Computed values

compound; symmetry; system; method; remark; result; measured
ScPt2Ga7; I4/mmm; +2.4% biaxial strain in the (110) plane; r2SCAN; -; "lattice constant a 4.205 Å; lattice constant c 20.01 Å; density 8.677 g/cm³; mean distance to the nearest neighbour 2.621 Å; shortest distance from Pt to its first shell of neighbours 2.525 Å; longest distance from Pt to its first shell of neighbours 2.629 Å"; -
NbRu5CoAl5; I-4m2; at 3 GPa; r2SCAN; -; "lattice constant a 4.219 Å; lattice constant c 17.86 Å; density 8.275 g/cm³; mean distance to the nearest neighbour 2.564 Å; shortest distance from Al to its first shell of neighbours 2.538 Å; longest distance from Al to its first shell of neighbours 3.053 Å"; -
phenanthrene (C14H10); -; -; r²SCAN+D3(BJ); doubtful: two programs disagree under rVV10; lattice constant a 8.380 Å; a = 8.472, b = 6.166, c = 9.467 Å (on the paper's own axes)
AuAg4CuSn4; Pm; -; PBEsol; -; "lattice constant a 5.921 Å; lattice constant b 4.622 Å; lattice constant c 7.598 Å; density 9.375 g/cm³; mean distance to the nearest neighbour 2.764 Å; β of the conventional cell 96.38 °"; -